Computed values

tetragonal InLi3 (space group I4/mmm) by PET-OMat-S (machine-learned potential) => bulk modulus B_0 24 GPa
Y2PbSi (space group Amm2), on the lattice of Y2SiGe by PBEsol => bulk modulus B_0 132 GPa
LuNi2 Laves phase by optPBE-vdW => bulk modulus B_0 126 GPa
orthorhombic HfMo2Si2Zr (space group Pmn2_1) by PET-MAD-S 1.6 (machine-learned potential) => bulk modulus B_0 158 GPa
trigonal As2O6Ra (space group P-31m) by PET-MAD-S 1.6 (machine-learned potential) => bulk modulus B_0 106 GPa
rhombohedral AsCsNa2 (space group R-3m) by PET-OMat-S (machine-learned potential) => bulk modulus B_0 11 GPa
Hf4MgGaN2 (space group P-6m2) by PET-OMat-S (machine-learned potential) => bulk modulus B_0 124 GPa
ZnNi2Br6 (space group P-31m), on the lattice of CdNi2Br6 by r2SCAN+rVV10 => bulk modulus B_0 19 GPa
trigonal CoCuIrRh (space group P3m1) by SevenNet-l3i5 (machine-learned potential) => bulk modulus B_0 197 GPa
tetragonal AsNb (space group I4_1md), on the lattice of NbP by PBEsol => bulk modulus B_0 268 GPa [experimental value: AsNb (tetragonal, I41md): bulk modulus 179.6 GPa (powder, 300 K, high-pressure XRD)]
tetragonal CoCuRbTe2 (space group I-4m2) by MACE-MPA-0 (machine-learned potential) => bulk modulus B_0 21 GPa
cubic La3RuSi (space group Pm-3m) by PET-OMAD-S (machine-learned potential) => bulk modulus B_0 53 GPa
cubic CdHg2La (space group Fm-3m) by PBEsol => bulk modulus B_0 69 GPa
orthorhombic LaPd (space group Pnma), on the lattice of PuPd by PBEsol => bulk modulus B_0 119 GPa
Y2Pd3ZnSi4 (space group P-4m2) by r2SCAN => bulk modulus B_0 133 GPa
tetragonal CuHfRh2 (space group P4/mmm) by PET-MAD-S 1.6 (machine-learned potential) => bulk modulus B_0 209 GPa